Al4 Co2 O9 (P-3c1, trigonal); r²SCAN; density 4.81 g/cm³; decomposition energy (negative if stable) 32 meV/atom; E_coh per atom 5.91 eV per atom
Se1 Te3 (C2, monoclinic); HSE06, with r2SCAN's spin-orbit correction; theoretical photodiode band gap 0.66 eV
TaNb3B4O16 (P-4m2), temperature: 300; r²SCAN; c-axis lattice thermal conductivity at 300 K from the Boltzmann transport equation with r2SCAN 39.10 W m⁻¹ K⁻¹
O8 Sr3 Ta2 (I4_1/a, tetragonal), temperature: 300; r²SCAN; four-phonon scattering fraction for heat-carrying modes at 300 K from the Boltzmann transport equation with r2SCAN 4.7 %; mean free path above which phonons carry half of the heat at 300 K (Boltzmann transport, r²SCAN) 25.0 nm
Ge2 Li2 S5 (Pmm2, orthorhombic); HSE; theoretical energy band gap 2.19 eV
triclinic BiNbO4; r²SCAN; magnetization M 0.00 μB/atom
zircon-type YAsO4; r²SCAN; optical dielectric constant calculated with r2SCAN 3.34
Cd1 O2 Sr1 (I4_1/amd, tetragonal); Boltzmann transport with scattering in proportion to the density of states (r2SCAN's bands fitted to HSE06's, with spin-orbit coupling); thermoelectric power for 10²¹ holes/cm³ at 600 K assuming a relaxation time inversely proportional to the density of states 204 uV/K
In4 P2 Te3 (Imm2, orthorhombic), temperature: 300; r2SCAN+rVV10; c-axis lattice thermal conductivity at 300 K from the Boltzmann transport equation with r2SCAN 2.72 W m⁻¹ K⁻¹
PtBi3 (Im-3); r2SCAN+rVV10; G-modulus 24 GPa; modulus of elasticity 65 GPa
cubic perovskite BaBiO3; r2SCAN+rVV10; density 7.93 g/cm³; decomposition energy (negative if stable) 28 meV/atom; E_coh per atom 4.71 eV per atom; density of states at the Fermi level 0.16 per eV per atom; vs experiment: BaBiO3 (orthorhombic): density = 7.88 g/cm³
Li2Te (P63/mmc); HSE06+D3; ΔHf -1.09 eV per atom; vs experiment: Li2Te (Fm-3m): formation enthalpy = -85 kcal/mol (298 K)
α-Bi2O2(SeO3); r2SCAN+rVV10; theoretical smallest valence-to-conduction band separation at the same k-point 3.32 eV
Ge2 O3 Rb2 (I2_13, cubic); r2SCAN+rVV10; mean atomic volume 19.8 Å³ per atom
GaSe (P-6m2); QSGW with the vertex; Eg (QSGW with vertex corrections) 2.17 eV; Eg^dir (QSGW + vertex) 2.19 eV; vs experiment: band gap = 2.0 eV (300 K), smallest direct gap = 2.02 eV (2H epsilon layered hexagonal, 300 K, optical absorption)
Tl2Ca2Pb2Mg3Ge4Se16 (I-42d), temperature: 300; r²SCAN; c-axis lattice thermal conductivity at 300 K from the Boltzmann transport equation with r2SCAN 0.31 W m⁻¹ K⁻¹